Simulation summary

compound  symmetry  system  functional  cell volume per atom [Å³/atom]  measured
monoclinic Ni2NbSc  Pm  -2.4% strain applied along the [100] axis  PBEsol  15  -
tetragonal MoSiC2  P-4m2  -  r²SCAN  12  -
willemite-II silicon nitride  -  (111) in-plane biaxial strain of +3%  GFN1-xTB (tight binding)  11  unstrained Si3N4 (P63/m): volume 10.40 Å³/atom (295 K, diffraction)
Si7C3  R3m  -0.75% biaxial strain in the (0001) plane  MEAM (force field)  14  -
monoclinic Zr2HfN3  P2/m  (001) in-plane biaxial strain of -0.75%  r²SCAN  12  -
cubic VHfSi  F-43m  -  PET-OMat-S (machine-learned potential)  19  -
orthorhombic ZnMg2O3  Immm  (010) in-plane biaxial strain of +2%  rigid-ion Morse (force field)  10  -
tetragonal Al4CuPt  P4/mmm  -  PET-MAD-S 1.6 (machine-learned potential)  17  -